Simulation summary

crystal & space group & case & functional & remark & result & measured \\
\hline
orthorhombic Ge$_{2}$NbSi$_{2}$Ti$_{3}$ & Pmm2, No. 25 & (001) plane strained biaxially by -0.8% & r2SCAN & - & calculated bandgap 0.0 eV & - \\
orthorhombic Al$_{4}$Co$_{2}$MoW & Pmm2, No. 25 & (001) plane strained biaxially by +0.5% & PBE & not the ground state & volume 14 Å^3/atom & - \\
orthorhombic ordered Si$_{0.25}$Ge$_{0.75}$O$_{2}$ & Immm, No. 71 & (001) plane strained biaxially by -3% & PBEsol & - & unit cell dimension a 5.504 Å; lattice constant b 5.982 Å; lattice parameter c 6.249 Å; density 6.036 g/cm3; nearest-neighbor distance averaged over all atoms 1.791 Å; shortest O nearest-neighbour distance 1.773 Å & - \\
BaSrRu2O6 & Imm2 & +4.5% shear strain between [001] and [100] & PBE & - & average DOS within approximately ±0.2 eV of the Fermi level 0.421 states/eV per atom; spin polarization near E$_{F}$ -32.68 %; highest spin moment of any atom 1.326 μ_B; E$_{strain}$ 4.876 meV atom⁻¹; σ$_{shear}$ 2.919 GPa & - \\
tetragonal silica & P4$_{1}$2$_{1}$2, No. 92 & P = 6 GPa & PBEsol & - & density 2.897 g/cm3; nearest-neighbor distance averaged over all atoms 1.618 Å; shortest Si–X distance (X any atom) 1.618 Å & SiO2 (low-tridymite) at ambient pressure: density 2.26 g/cm³ (298 K) \\
cubic carbon & Fd-3m, No. 227 & P = 6 GPa & WC & - & volume 6 Å^3/atom & C (Fd-3m) at ambient pressure: volume 5.67 Å³/atom (diffraction) \\
Ge5Si & P3m1 & +2% biaxial strain in the (0001) plane, other dimensions held & PBEsol & - & calculated bandgap 0.0 eV & - \\
tetragonal Cu$_{4}$Nb$_{2}$TaTi & P4mm, No. 99 & P = 4 GPa & LDA (VWN) & - & average DOS within approximately ±0.2 eV of the Fermi level 0.782 states/eV per atom & - \\
MgZn2O3 & Imm2 & - & PW91 & - & calculated bandgap 1.6 eV & MgZn2O3 (alloy, P63mc): band gap 3.99 eV (film, optical transmission) \\
rhombohedral indium monosulfide & R3m, No. 160 & - & PBE+D3(BJ) & - & lowest q = 0 optical phonon frequency ν$_{opt}$ (minus sign if imaginary) 47.04 cm^-1 & - \\
Pb2Sn8Se5Te5 & Cm & - & r2SCAN & - & shortest Se nearest-neighbour distance 2.785 Å; maximum first-shell Se–neighbour separation r$_{max}$ 3.536 Å & - \\
Ti3PtSi4 & Pm & -0.75% biaxial strain in the (010) plane & PET-OMAD-S (machine-learned potential) & - & volume 14 Å^3/atom & - \\